{"compound": "Li₂SiO₃", "space_group": "Cc, no. 9", "method": "HSE", "theoretical band-gap energy [eV]": 7.14}
{"compound": "CuBC₄N₄", "space_group": "P4̄3m, no. 215", "method": "r2SCAN+rVV10", "theoretical band-gap energy [eV]": 3.47}
{"compound": "Ca4MgSb4", "space_group": "Cmce", "method": "HSE", "theoretical band-gap energy [eV]": 0.18}
{"compound": "Cs₄AuSbCl₁₀", "space_group": "P4/mmm, no. 123", "method": "HSE", "theoretical band-gap energy [eV]": 0.40}
{"compound": "LiF", "space_group": "P6̄m2, no. 187", "method": "HSE", "theoretical band-gap energy [eV]": 11.35, "observed": "LiF (Fm-3m): band gap = 14.0 eV"}
{"compound": "LiAg₂Te", "space_group": "Cmcm, no. 63", "method": "HSE", "theoretical band-gap energy [eV]": 0.00}
{"compound": "Na2Fe(SO4)2", "space_group": "C2/c", "method": "r²SCAN", "theoretical band-gap energy [eV]": 1.23}
{"compound": "NaYSe2", "space_group": "R-3m", "method": "HSE", "theoretical band-gap energy [eV]": 2.72}
{"compound": "FeONBr₃", "space_group": "Cc, no. 9", "method": "r²SCAN", "theoretical band-gap energy [eV]": 0.79}
{"compound": "Mg2CdSb2", "space_group": "P-3m1", "method": "HSE", "theoretical band-gap energy [eV]": 0.00}
{"compound": "TeO2", "space_group": "P41212", "method": "HSE", "theoretical band-gap energy [eV]": 4.62, "observed": "optical gap = 3.5 eV"}
{"compound": "BeCO₃", "space_group": "P4₁22, no. 91", "method": "PBE0", "theoretical band-gap energy [eV]": 8.95}
{"compound": "hexagonal Na₃P", "method": "DD-r2SCANH", "theoretical band-gap energy [eV]": 1.66}
{"compound": "Ag₃Al₂Te₄I", "space_group": "P1, no. 1", "method": "r2SCANh", "theoretical band-gap energy [eV]": 2.22}
{"compound": "Rb₂CO₃", "space_group": "P6₃/mcm, no. 193", "method": "GGA-PBE", "theoretical band-gap energy [eV]": 3.67}
{"compound": "ZnBe₂MoN₄", "space_group": "Pc, no. 7", "method": "HSE", "theoretical band-gap energy [eV]": 3.19}
{"compound": "Rb₂Fe₂OCl₆", "space_group": "R3̄m, no. 166", "method": "r2SCAN+U", "theoretical band-gap energy [eV]": 3.01}
{"compound": "Rb₂LiGaF₆", "space_group": "Fm3̄m, no. 225", "method": "HSE", "theoretical band-gap energy [eV]": 8.85}
{"compound": "NaCdOF", "space_group": "P4/mmm, no. 123", "method": "HSE", "theoretical band-gap energy [eV]": 1.28}
{"compound": "AuThNTe", "space_group": "P4/nmm, no. 129", "method": "HSE", "theoretical band-gap energy [eV]": 1.27}
{"compound": "KFeF4", "space_group": "Cmc21", "method": "r2SCAN+rVV10", "theoretical band-gap energy [eV]": 2.70}
{"compound": "Cs₃AgCl₄", "space_group": "I4̄3m, no. 217", "method": "HSE", "theoretical band-gap energy [eV]": 5.06}
{"compound": "HfRhBi", "space_group": "F4̄3m, no. 216", "method": "HSE", "theoretical band-gap energy [eV]": 0.75}
{"compound": "shortite Na₂Ca₂(CO₃)₃", "method": "HSE", "theoretical band-gap energy [eV]": 6.57, "observed": "optical gap = 6.05 eV (powder, UV cutoff edge in diffuse reflectance)"}